First-principles data

Within Boltzmann equation in r2SCAN, wolframite-type TaScO4 is found to have a share of the lattice thermal conductivity that is tunnelling between modes at 300 K by the Boltzmann equation in r2SCAN of 4.00 %, a ratio of the best direction's lattice thermal conductivity to the worst's at 300 K by the Boltzmann equation in r2SCAN of 1.76, a lattice thermal conductivity in its worst direction at 300 K by the Boltzmann equation in r2SCAN of 6.75 W/(m K), a mean width of the phonons, as a share of their frequency, at 300 K by the Boltzmann equation in r2SCAN of 1.60 %, a mean lattice thermal conductivity at 300 K by the Boltzmann equation in r2SCAN of 9.46 W/(m K) and a mean lattice thermal conductivity in r2SCAN at 300 K in grains of 20 nm of 4.01 W/(m K).

Within r²SCAN, V2Ca2O7 (P-1) is found to have a density of 3.38 g/cm³, an energy above competing phases of 20 meV/atom and a cohesive energy of 6.03 eV/atom.

HgPd6Te2 (I4mm) was studied in r2SCAN+rVV10, where its density equals 10.78 g/cm³, its energy above competing phases equals 22 meV/atom, its cohesive energy equals 3.87 eV/atom and its states at Fermi level equals 0.58 per eV per atom.

Within HSE06, on the structure from r2SCAN, of the electrons alone, at long wavelengths, ZrFeSbO6 (P2_1/c) is found to have a refractive index of 2.148 and a birefringence of 0.058.

SnMg2GeN4 (Pc) was studied in r²SCAN, where its shear modulus equals 78 GPa and its Young's modulus equals 198 GPa.

Within r2SCAN+U, CrBO3 (R-3c) is found to have a bulk modulus of 214 GPa.

Within r2SCAN+rVV10, ZrBiO4 (P-1) is found to have an energy of formation of -2.44 eV/atom.

Ir2MgPa2 (P4/mbm) was studied in r²SCAN, where its density equals 13.72 g/cm³, its energy above competing phases equals 3 meV/atom, its cohesive energy equals 6.51 eV/atom and its states at Fermi level equals 0.99 per eV per atom.

Within r2SCAN, for the best-conducting or the mean polarisation, LiMn2Ni9 (P4/mmm) is found to have an energy of the lowest plasmon for the best-conducting or the mean polarisation of 10.23 eV.

BiSr4AsO (I4mm) was studied in r²SCAN, where its electronic permittivity by r2SCAN equals 7.35.

Within HSE, NaScHfO4 (Pmc21) is found to have a computed band gap of 5.83 eV.

Within r2SCAN with independent particles and HSE06's gap, at 589 nm, ZrRaO3 (Pm-3m) is found to have a birefringence at 589 nm, if that lies below the direct gap of 0.000 and a refractive index at 589 nm, if that lies below the direct gap of 2.10.

orthopyroxene MgGeO3 was studied in HSE06, of the electrons alone, at long wavelengths, where its birefringence equals 0.016 and its refractive index equals 1.725. When MgGeO3 (phase not stated) is measured, the refractive index is 1.741 (at 589 nm, least principal value).

Zn3BeTe4 (I-42m) was studied in TASK, where its computed excess of the least direct gap over the band gap in TASK equals 0.15 eV.

Within r2SCAN+rVV10, ordered Ga0.2Al0.8Sb(101) (I-4) is found to have a surface energy of 0.82 J/m2.

V5Ge2B (I4/mcm) was studied in r²SCAN, where its volume equals 12.4 Å³/atom.

Within Boltzmann equation in r2SCAN, BeZn4S5 (I-4m2) is found to have a share of the lattice thermal conductivity that is tunnelling between modes at 300 K by the Boltzmann equation in r2SCAN of 0.80 %, a ratio of the best direction's lattice thermal conductivity to the worst's at 300 K by the Boltzmann equation in r2SCAN of 1.35, a lattice thermal conductivity in its worst direction at 300 K by the Boltzmann equation in r2SCAN of 15.91 W/(m K), a mean width of the phonons, as a share of their frequency, at 300 K by the Boltzmann equation in r2SCAN of 1.20 % and a mean lattice thermal conductivity in r2SCAN at 300 K of 19.65 W/(m K).

PbLaO (P4/nmm) was studied in r²SCAN, where its volume equals 24.3 Å³/atom.

Within r2SCAN+rVV10, BeCdSe2(100) (Pna2_1) is found to have a surface energy of 0.51 J/m2.

Within r²SCAN, FeMn3Ge2 (Amm2) is found to have a largest atomic moment of 3.62 μB, a magnetisation of 0.00 T, a size of the spin polarisation at Fermi level of 0.00 % and a lead of parallel spins over the best other order of -31 meV per magnetic atom.

Mg3BN3 (P6_3/mmc) was studied in AMSET without the carriers' screening of phonons (r2SCAN's bands fitted to HSE06's, with spin-orbit coupling), where its mobility of holes at 900 K by AMSET equals 1 cm²/(V s), its peak power factor with holes at 900 K by AMSET equals 4.3 μW/(cm K²), its Seebeck coefficient with 10¹⁹ holes per cm³ at 900 K by AMSET equals 613 μV/K, its peak figure of merit with holes at 900 K for an assumed lattice equals 0.34, its mobility of holes at 900 K by AMSET along the second-best axis equals 1 cm²/(V s) and its rate at which polar phonons scatter holes in the pure crystal at 900 K equals 886.7 per ps.

Cd4ZnO5 (R-3m) was studied in HSE, where its computed band gap equals 1.09 eV. When Cd0.8Zn0.2O (alloy, Fm-3m) is measured, the optical gap is 2.52 eV (film, Optical gap).

La4MgSi3O13 (P63) was studied in r²SCAN, where its density equals 5.23 g/cm³, its energy above competing phases equals -4 meV/atom and its cohesive energy equals 6.75 eV/atom.

Within G0W0 from r2SCAN, beta-Ca3N2 is found to have a computed excess of the least direct gap over the band gap by G0W0, before the exciton of 0.08 eV.